Compound & Symmetry & System & experimental value & Method & Remark & Average volume per atom [Å³/atom] \\
\hline
BCl3 & P63/m & at 8 GPa & - & DFT (LDA) & - & 16.9 \\
C3H5N9 & P-1 & -1.5% biaxial strain in the (001) plane & unstrained C3H5N9 (P-1): volume = 9.92 Å³/atom (150 K, diffraction) & rVV10 & - & 9.5 \\
CdZn4Se3Te2 & Cm & +1.6% biaxial strain in the (001) plane & - & DFT-PBEsol & - & 25.9 \\
C6H2B2Cl2O4 & P-1 & at 2 GPa & C6H2B2Cl2O4 (P-1) at ambient pressure: volume = 13.04 Å³/atom (100 K, diffraction) & r²SCAN+D3(BJ) & - & 11.3 \\
AgCu4CoSn2 intermetallic & Pmm2 & - & - & SevenNet-l3i5 (machine-learned potential) & - & 14.9 \\
Sc8BiSbTe6 & Fmm2 & -1% uniaxial strain along [010] & - & DFT (r2SCAN) & - & 26.0 \\
cesium zinc cadmium arsenide Cs2ZnCdAs2 & P-4m2 & - & - & hybrid DFT (HSE06) & - & 30.9 \\
NpCl3 & P63/m & - & volume = 25.36 Å³/atom (diffraction) & MS0 & doubtful: the run may have ended in a false, metastable or unconverged electronic or spin state & 25.1 \\
NiAs-type PtSn & P63/mmc & - & volume = 19.78 Å³/atom (diffraction) & hybrid DFT (HSE06) & - & 20.2 \\
NiGaSe2 & P-4m2 & at 6 GPa & - & DFT (r2SCAN) & - & 19.5 \\
Ga2AlB2As5 & Cm & +0.5% biaxial strain in the (010) plane & - & DFT (r2SCAN) & - & 19.0 \\
Cu2CdSnS2Se2 & Pc & - & - & PET-MAD-S 1.6 (machine-learned potential) & - & 22.8 \\